DFT results

Crystal & Symmetry & Case & Functional & Remark & Result & measured \\
\hline
GeO$_6$Si$_2$ & C2 & +2.4% biaxial strain in the (001) plane, other dimensions held & GLLB-SC & - & calculated min. direct gap 8.284 eV & - \\
EuGe2-type CaSi$_2$ & - & -2.25% biaxial strain in the (11-20) plane, other dimensions held & MACE-MPA-0 (machine-learned potential) & without LO-TO splitting & maximum zone-center phonon frequency (no LO-TO splitting) 424 cm^-1 & unstrained CaSi2 (layered Zintl phase, R-3m): highest zone-centre phonon 415 cm⁻¹ (powder, Raman spectroscopy) \\
ReRu & P3m1 & -1.5% biaxial strain in the (0001) plane & WC & - & calculated band gap E$_g$ 0.0 eV & - \\
RuCuAl4 & Cmmm & - & DFT (r2SCAN) & - & atomic volume 14 Å3/atom & - \\
BaHfO$_6$Sc$_2$ & P4/mmm & on the lattice of BaAl2HfO6 & DFT (r2SCAN) & - & calculated min. direct gap 1.812 eV & - \\
LiAlCl$_{4}$ (lithium aluminum chloride) & - & 2D sheet & DFT-PBEsol & - & electron affinity (EA) 2.9 eV & - \\
ordered Bi$_2$S$_{1.5}$Te$_{1.5}$ & C2/m & - & PBE+D3(BJ) & - & atomic volume 30 Å3/atom & - \\
ordered Sc$_{0.5}$In$_{0.5}$N & R-3m & -0.75% uniaxial strain along [0001] & PBEsol0 & - & calculated band gap E$_g$ 3.8 eV & - \\